Calculated properties

L12 PtNi3, -2% isotropic strain within the (110) plane
functional: HSE06 hybrid DFT
remark: doubtful: the cells may be in different spin or electronic states, so their differences needn't come from the stated change
average volume per atom: 12.2 Å³ per atom

C16 Zr2Ni in I4/mcm, +2.25% uniaxial strain along [110]
functional: r2SCAN meta-GGA
average volume per atom: 18.3 Å³ per atom
experiment: unstrained Zr2Ni (I4/mcm): volume = 18.32 Å³/atom (diffraction)